DFT results

Within r²SCAN, AlCd4 in Immm, #71 (in the Mg4Al lattice) is found to have a theoretical E_gap of 0.0 eV.
HgSSeTe in C2/m, #12 was studied in HSE06+D3, where its theoretical E_gap equals 1.1 eV.
PtSe in R3m, #160 was studied in TM, where its theoretical E_gap equals 0.0 eV.
Within HSE, As4Cd2GeSn in I-42m, #121 is found to have a theoretical E_gap of 0.0 eV.
Within HSE, BCuS2 in I-42d, #122 (under biaxial strain of +0.75% in the (100) plane) is found to have a theoretical E_gap of 2.8 eV. Experiment gives BCuS2 (I-42d) an optical gap of 3.61 eV (at an unstated temperature, by diffuse reflectance, on a powder).
Within HISS, Ni2PdRu in P4/mmm, #123 is found to have a theoretical E_gap of 0.0 eV.
Ag2MgSnTe4 in I-4, #82 was studied in r²SCAN, where its theoretical E_gap equals 0.6 eV.
Al4As4InP in Cm, #8 was studied in HSE, where its theoretical E_gap equals 2.0 eV.
Within HSE, LiCdSb in P63mc is found to have a theoretical E_gap of 0.7 eV.
Ta6CN2 in P312 was studied in HSE12, where its theoretical E_gap equals 0.0 eV.
ZnC4H4Se4 in C2 was studied in HSE12, where its theoretical E_gap equals 2.9 eV.
Hg3Mg3S4Te2 in P3m1, #156 was studied in HSE, where its theoretical E_gap equals 0.5 eV.
Within N12-SX, Na2S4SnZn in I-42m, #121 is found to have a theoretical E_gap of 2.7 eV. In experiments on Na2S4SnZn (tetragonal, I-4), the band gap is 3.1 eV.
FLiO4SZn in C2/c, #15 was studied in HSE, where its theoretical E_gap equals 6.6 eV.
Au2SeSnTe3Zn in Cm, #8 was studied in vdW-DF2, where its theoretical E_gap equals 0.0 eV.
Within HSE, In7PSb6 in I-4m2, #119 is found to have a theoretical E_gap of 0.3 eV.